According to r2SCAN+rVV10, BiIn3Se6 (P21/m) has an occupation n_4p per Se atom of 4.5 and a centroid of the occupied Se 4p PDOS (E_VBM = 0) of -2.07 eV.
Experiment gives P (Cmce) a volume of 19.03 Å³/atom (293 K, diffraction). At the r2SCAN+rVV10 level, P (#38) shows a volume of 21.4 Å³ per atom.
According to r²SCAN, KSn2 (P63/mmc) has a partial DOS of Sn 5s states at EF per eV and Sn atom of 0.080 and a partial DOS of Sn 5p states at EF per eV and Sn atom of 0.46.
At the r²SCAN level, Sc₂La₂O (#123) shows a resistivity–mean free path product along the worst axis of 18.2 ×10⁻¹⁶ Ω m².
According to r²SCAN, Ra2AlH7 (C2/c) has a volume of 15.3 Å³ per atom.
According to r2SCAN shifted to the HSE06 gap, Y₃TlK₄O₈ (#166) has an ordinary-ray index of refraction at a wavelength of 589 nm of 1.98 and an index of refraction along c at a wavelength of 589 nm of 1.86.
According to r²SCAN, GaNiPd₂ (#225) has a DOS at the Fermi level of 0.61 per eV per atom.
According to r²SCAN, Al₂Ca₆O (#12) has an average Bader volume per Ca atom of 16.9 Å3, an average Bader volume per Al atom of 56.9 Å3 and an average Bader volume per O atom of 16.2 Å3.
At the r2SCAN+rVV10 level, BiCaSr₂N (#123) shows an energy separation between the two highest valence bands of 0.00 eV.
According to r2SCAN+rVV10, AlAgSiTe₄ (#82) has a single-crystal elastic constant C16 of 0.3 GPa.
According to r²SCAN, Zn₉Hf₂La (#166) has a net magnetic moment μ of 0.15 μB/atom.
At the r2SCAN+rVV10 level, K3CePr2Se6 (C2/m) shows a volume of 31.0 Å³ per atom.
According to r2SCAN+rVV10, Sc₃Ag₂CsTe₆ (#12) has a volume of 31.0 Å³ per atom.
According to r²SCAN, Sn₄Pd₆Ba (#187) has a DOS at the Fermi level of 0.43 per eV per atom.
According to r²SCAN, Al₃AgCa₂ (#194) has an abs. cross section per particle volume (small sphere in water, 400–700 nm) of 17 μm²/μm³ and an abs. cross section per particle volume (small sphere in water, 700–1350 nm) of 5.0 μm²/μm³.
According to r²SCAN, KPrS₂O₈ (#2) has an electron effective mass for density of states calculations of 9.1 mₑ, a CB effective density of states at room temperature of 6.9e+20 cm^-3, a ΔE to next CB of 0.10 eV, an effective hole mass of 14 mₑ, a density-of-states mass md* for holes of 13 mₑ and a VB effective density of states at room temperature of 1.2e+21 cm^-3.